Crystal	Symmetry	Case	Functional	Remark	V/N [Å^3/atom]	experiment
YZr3	Pm-3m	-	MACE-MPA-0 (machine-learned potential)	-	25	-
GaBP2	P3m1	-	vdW-DF-C09	-	16	-
Ba2TiO4	I4/mmm	-	WC	-	15	Ba2TiO4 (P21/c): volume = 17.65 Å³/atom (diffraction)
B1 mercuric telluride	-	-	optB88-vdW	-	29	HgTe (F-43m): volume = 33.85 Å³/atom (diffraction)
NbAs2	C2/m	-0.5% uniaxial strain along [100]	PBEsol	-	18	unstrained NbAs2 (C2/m): volume = 18.01 Å³/atom (295 K, diffraction)
Na2SrSiS4	P-42c	-	PET-MAD-S 1.6 (machine-learned potential)	-	26	-
Cu3In2AlO6	C2/m	+1% strain applied along the [100] axis	PBEsol	-	12	-
YNb	Cm	-	MACE-MPA-0 (machine-learned potential)	doubtful: it relaxed to a cell whose proportions differ from the given one's by over 8%	25	-
GaBAs2	R3m	biaxially strained by +2% in the (10-10) plane	PBE+D3	-	19	-
RuNi6Al	P4/mmm	-	PBE	-	12	-
RhGe	Pnma	-	PET-OMAD-S (machine-learned potential)	-	15	volume = 15.01 Å³/atom (diffraction)
GeBiSbS4	R3m	-	rev-vdW-DF2	-	24	-
ordered Sr0.5Ca0.5Cd2As2	C2/m	-	PBEsol	-	24	-
TaMoS3Se	P3m1	+1% biaxial strain in the (0001) plane	r2SCAN+D3(BJ)	-	20	-
Hf2Nb	P-3m1	at 4 GPa	MACE-MPA-0 (machine-learned potential)	-	21	-
MgNb3	Pm-3n	biaxially strained by -1% in the (001) plane	PET-OMat-S (machine-learned potential)	-	19	-
CuAu-ordered copper indium selenide	-	at 1 GPa	PBEsol	-	24	CuInSe2 (I-42d) at ambient pressure: volume = 24.24 Å³/atom (diffraction)
InScZnO4	R3m	biaxially strained by +2% in the (0001) plane	LDA	-	12	-
PtSeS	P3m1	-	rev-vdW-DF2	-	19	-
TaVS5	Pmm2	-	LDA	-	20	-
Cu3PO4F3	R3	-	PBE	-	15	-
ordered Hg0.625Zn0.375S0.875Se0.125	P3m1	biaxially strained by -1% in the (11-20) plane	Stillinger-Weber (force field)	-	23	-
IrCo	Pm	biaxially strained by -3% in the (010) plane	PET-OMat-S (machine-learned potential)	-	12	-
MgZnSi2O6	R3	-	rigid-ion Morse (force field)	-	9	-